Calculated properties

Q: What does DFT (PBEsol) give for K2RhF6 (P-3m1, No. 164)?
A: The DOS near E_F (about ±0.2 eV) is 0.786 states/eV per atom, the spin polarization near the Fermi level is -97.68 % and the largest local magnetic moment (spin contribution) is 0.527 μB.

Q: What does r2SCAN meta-GGA give for Ni3PtSi4 (Pm, No. 6) (-2.4% axial strain in the [001] direction)?
A: The DOS near E_F (about ±0.2 eV) is 0.244 states/eV per atom, the elastic strain energy is 3.934 meV per atom and the uniaxial stress (tension positive) is -4.264 GPa.

Q: What does mBJ give for MgZnGe2O6 (R3) (-2% biaxial strain in the (0001) plane)?
A: The computed smallest direct gap is 5.252 eV.

Q: What does DFT (PBEsol) give for PbGe (P6_3mc, No. 186) (remark: doubtful)?
A: The average electron speed at the Fermi level is 4.724 10⁵ m/s.

Task: estimate the MACE-MPA-0 (machine-learned potential) result for TiSi4C5 (R3m, No. 160) (-1.2% (11-20) biaxial strain).
Answer: volume 10.9 A^3/atom

Q: What does PET-MAD-S 1.6 (machine-learned potential) give for Li2HgSn (F-43m, No. 216)?
A: The bulk modulus B is 42 GPa.

Q: What does PET-OMat-S+D3(BJ) (machine-learned potential) give for ordered SnS1.5Se0.5 (P3m1, No. 156) (+1% (0001) biaxial strain)?
A: The elastic strain energy is 1.777 meV per atom and the half-trace of the in-plane stress tensor (compression negative) is 1.174 GPa.

Q: What does r2SCAN meta-GGA give for InAlN2 (P-6m2) (at 16 GPa)?
A: The unit-cell edge length a is 3.486 Å, the c lattice constant is 4.437 Å, the ρ_calc is 6.037 g/cm^3, the nearest-neighbor distance averaged over all atoms is 2.013 Å, the min. In–1NN distance is 2.013 Å and the distance from indium to the furthest atom in its first coordination sphere is 2.013 Å.

Q: What does MACE-MPA-0 (machine-learned potential) give for TaMnB4 (R3m, No. 160)?
A: The elastic modulus C44 is 190.9 GPa.

Task: estimate the DFT (PBEsol) result for Ga4Te (P-42_1c, No. 114).
Answer: E_f 0.04 eV atom⁻¹

Q: What does DFT (PBE) give for ScInGaAlN4 (P1, No. 1) (67% unlike-species pairs, P1 ordering)?
A: The energy difference ΔE with respect to the Pm ordered configuration is -3.897 meV per atom.

Task: estimate the DFT (PBE) result for KI (Fm-3m, No. 225).
Answer: computed bandgap 3.94 eV
When it is measured, the optical gap is 5.8 eV (lowest absorption peak).